Simulation summary

[r²SCAN+rVV10] TiMg4N4 (No. 63): net magnetic moment μ = 0.0 μB per atom
[r²SCAN] TaMgN2 (No. 141): net magnetic moment μ = 0.0 μB per atom
[r²SCAN] ZrOs (Pm-3m): cell volume per atom = 18 Å³ per atom; vs measured: volume 17.37 Å³/atom (diffraction)
[r²SCAN] Ag2Sr (011) (No. 74): work function φ = 2.6 eV